DFT results

[LDA] TiGeSi (C2/c), (001) surface, 10.9 Å film: work function = 4.08 eV
[SevenNet-l3i5 (machine-learned potential)] O3-NaRhO2 (R-3m), neutral Na vacancy, under -3% of biaxial strain in the (0001) plane, 28-atom cell, from the pure elements: formation energy = 1.46 eV
[LDA] ZrN, (10-10)-cut slab, approx. thickness 11 Å, P instead of the outermost N (remark: doubtful): density of states within about 0.2 eV of the Fermi level = 0.359 states/eV per atom
[PBE] (0 0 1) rutile-type IrO2 surface, t_film = 4.7 Å: work function = 4.75 eV
[PET-OMAD-S (machine-learned potential)] triclinic Ba4Hf3ZrS12 (P-1): volume = 24.0 Å³/atom
[PBEsol] tetragonal Ca6SnGeO2 (P4/mmm): bulk modulus = 62 GPa
[PET-MAD-S 1.6+D3(BJ) (machine-learned potential)] (11-20) trigonal Sr2CaF6 surface (P-3m1), t_film = 5.9 Å: surface energy = 0.79 J/m2
[r2SCAN] WMoN2 (Imm2), (100) surface, 5.7 Å film (remark: doubtful): density of states within about 0.2 eV of the Fermi level = 0.270 states/eV per atom
[PBE] tetragonal Ba4ZrSnHf2O12 (I4/mmm) (remark: doubtful): mean electron effective mass = 0.53 m_e
[MACE-MPA-0 (machine-learned potential)] tetragonal WGeSi (I4mm): volume = 14.4 Å³/atom
[PBEsol] (0 0 1) orthorhombic KNaTe surface (Pnma), t_film = 14.1 Å (remark: doubtful: it includes the strain energy of another functional's geometry): surface energy = 0.29 J/m2
[PBE+D3(BJ)] P-AuBr, two-dimensional (2D) nanosheet, N = 2 layers: mean distance to the nearest neighbour = 2.499 Å, height between the outermost atoms = 10.35 Å, mean spacing of the layers = 6.298 Å
[PBE+D3] 10H-PbI2 (P3m1), two-dimensional (2D) nanosheet, number of layers: 1: theoretical band gap = 2.58 eV; vs observed: PbI2 (R-3m): band gap 2.8 eV (film, 2 layers, scanning tunnelling spectroscopy)
[RPBE] monoclinic In2Sc3AlN6 (Cm) (remark: doubtful: it includes the strain energy of another functional's geometry): formation energy = -0.83 eV/atom
[WC] hexagonal ordered Ge1.5Si1.5N4 (P-6), neutral Si on the Ge site, 28-atom cell, chemical potentials of the pure elements (remark: doubtful: it includes the strain energy of another functional's geometry): formation energy = -2.52 eV
[HSE06] PbSnSSe (R3m), (11-20) surface, 8.4 Å film: ionization energy = 4.84 eV
[PBEsol] (11-20) rhombohedral CdHgSSe surface (R3m), t_film = 8.5 Å: mean distance to the nearest neighbour = 2.507 Å, distance between the film's outermost nuclei = 6.924 Å, shortest distance between two atoms = 2.469 Å
[PBE] (0 1 0) orthorhombic TaW3Si8 surface (Cmmm), t_film = 11.8 Å: work function = 4.42 eV
[PBEsol] half-Heusler TiPtSn, Ta-for-Ti substitution, 1 of 8 replaced: lattice constant a = 6.164 Å, mean distance from the doped site to its 4 nearest neighbours = 2.648 Å, change in volume per atom = 0.486 %
[PBE] triclinic Mg2Zn2Si4P5N3 (P1): formation energy = -0.49 eV/atom
[PBE] tetragonal SrNi2As2 (I4/mmm): lattice constant a = 4.152 Å, lattice constant c = 10.69 Å, density = 6.397 g/cm³, mean distance to the nearest neighbour = 2.561 Å, shortest distance between two atoms = 2.375 Å; vs observed: a = 4.137, c = 10.188 Å (ThCr2Si2-type tetragonal, single crystal, 124 K, single-crystal x-ray diffraction)
[SevenNet-0 (machine-learned potential)] KHg2 (Imma), (100) surface, 10.2 Å film: surface energy = 0.13 J/m2
[BLYP] (0 1 0) orthorhombic Ta2O5 surface (Cmmm), t_film = 6.6 Å: ionization energy = 5.16 eV
[HSE06] (0 1 0) monoclinic ordered Bi2S1.5Te1.5 surface (Cm), t_film = 8.4 Å: electron affinity = 3.81 eV
[PBE] (0 0 1) orthorhombic SrCuO2 surface (Cmcm), t_film = 6.0 Å: mean distance to the nearest neighbour = 2.048 Å, distance between the film's outermost nuclei = 3.994 Å, shortest distance between two atoms = 1.859 Å
[r2SCAN+D3(BJ)] (11-20) hexagonal Nb3CN2 surface (P-6m2), t_film = 4.5 Å (remark: doubtful: it includes the strain energy of another functional's geometry): surface energy = 3.42 J/m2
[PBE+D3] trigonal Ga5InN6 (P3m1), Pb-for-Ga substitution (site 1 of 5), 1 of 15 replaced (remark: doubtful: the moment doesn't fit the electron count, so bands are partly filled on this k-mesh): net spin moment of the cell = 0.875 μB, largest spin moment on one atom = 0.217 μB
[RPBE] cubic Si4GeC3 (P-43m), neutral Si on the C site, 32 atoms/cell (remark: doubtful): density of states within about 0.4 eV of the Fermi level = 0.101 states/eV per atom
[PBE] monoclinic ordered Ga0.875Al0.125As (Cm): lattice constant a = 14.12 Å, lattice constant b = 8.151 Å, lattice constant c = 7.058 Å, β of the conventional cell = 109.5 °
[PBEsol] (1 0 0) polar orthorhombic HfO2 surface (Pca21), t_film = 7.8 Å (remark: doubtful: the cells may differ in a second way, such as a distortion that only some of them made, so their differences needn't come from the stated change): ionization energy = 7.23 eV
[PBE+D3] ZnHgSTe (R3m) (remark: doubtful: it includes the strain energy of another functional's geometry): formation energy = -0.38 eV/atom
[r2SCAN+D3(BJ)] trigonal SnZrS2Se2 (P3m1), vanadium-for-Sn substitution, 1 of 4 replaced: net spin moment of the cell = 1 μB, largest spin moment on one atom = 1.085 μB